Simulation summary

* rhombohedral Al3PO7 (R3m, rhombohedral): AM05 volume 10 Å³/atom
* Mg2Pb2SeTe3 (P-4m2): HSE06 hybrid DFT volume 39 Å³/atom
* Mg2ScWS3O3 (P1): GGA-PBEsol volume 16 Å³/atom
* γ′-tetranickel nitride, -2.4% biaxial strain in the (001) plane: HSE06 hybrid DFT (remark: doubtful: the cells may be in different spin or electronic states, so their differences needn't come from the stated change) volume 10 Å³/atom
* rhombohedral Al5As2Sb3 (R3m, rhombohedral): r2SCAN meta-GGA volume 27 Å³/atom
* trigonal Sc2InN3 (P-3m1, trigonal): GGA-PBEsol volume 12 Å³/atom
* orthorhombic Cs2HgClBr3 (Immm, orthorhombic): PET-MAD-S 1.6 (machine-learned potential) volume 39 Å³/atom
* AlBNP (Pmc21): DFT-LDA volume 11 Å³/atom
* orthorhombic Al2AsBi (C222, orthorhombic): optB88-vdW volume 28 Å³/atom
* monoclinic InAl2GaBAs5 (Cm, monoclinic), +3% biaxial strain in the (001) plane: MACE-MPA-0 (machine-learned potential) volume 23 Å³/atom
* NaNbO2 (R3m): GGA-PBEsol volume 11 Å³/atom [experimental value: NaNbO2 (P63/mmc): volume = 11.01 Å³/atom (diffraction)]
* cubic HfIr3 (Pm-3m, cubic): r2SCAN meta-GGA volume 15 Å³/atom [experimental value: volume = 15.13 Å³/atom (diffraction)]
* InTaO4 (C2/m): r²SCAN+D3(BJ) volume 14 Å³/atom [experimental value: InTaO4 (P2/c): volume = 11.98 Å³/atom (diffraction)]
* cubic In4P3Te (Pm-3m, cubic): GGA-PBEsol volume 22 Å³/atom
* RhPt4Au4 (I4/mmm): r2SCAN meta-GGA volume 16 Å³/atom
* YAuAgAl (F-43m): optB86b-vdW volume 19 Å³/atom
* tetragonal Cd4HgSeTe4 (I-4, tetragonal), -2.4% uniaxial strain along [110]: PET-MAD-S 1.6 (machine-learned potential) volume 34 Å³/atom
* orthorhombic AlS (aluminum monosulfide) (Fmm2, orthorhombic): r²SCAN+D3(BJ) volume 22 Å³/atom
* monoclinic Mg5S3Se2 (Cm, monoclinic): r2SCAN meta-GGA volume 24 Å³/atom
* monoclinic InGaSe2 (P21/m, monoclinic): r2SCAN meta-GGA volume 31 Å³/atom
* Pt3CuAl2 (P3m1): r2SCAN meta-GGA volume 15 Å³/atom
* monoclinic La6As2SbBi3 (C2/m, monoclinic): MACE-MPA-0 (machine-learned potential) volume 34 Å³/atom
* tetragonal Mg5S4Te (I-4, tetragonal): GGA-PBEsol volume 24 Å³/atom
* cubic FeGe (iron germanide) (Pm-3m, cubic): OFR2 volume 12 Å³/atom [experimental value: FeGe (P213): volume = 12.89 Å³/atom (diffraction)]
* Ba2Ni2In (R-3m), at 2 GPa: HSE06 hybrid DFT volume 31 Å³/atom
* monoclinic Cd7S4TeSe2 (Cm, monoclinic): Stillinger-Weber (force field) volume 27 Å³/atom
* hexagonal AuPt (P-6m2, hexagonal): mBEEF volume 20 Å³/atom
* trigonal InGaSeTe (P3m1, trigonal), -1.5% biaxial strain in the (0001) plane: r²SCAN+D4+SOC volume 30 Å³/atom
* Ti3MoGe2 (P-3m1): r2SCAN meta-GGA volume 15 Å³/atom
* tetragonal BaGaGeF (P4/nmm, tetragonal): HSE03 volume 22 Å³/atom
* tetragonal MgCN2 (magnesium cyanamide) (I-4m2, tetragonal): DFT-LDA volume 13 Å³/atom
* cubic Rb2PdH6 (Fm-3m, cubic), -0.8% uniaxial strain along [110]: r2SCAN meta-GGA volume 17 Å³/atom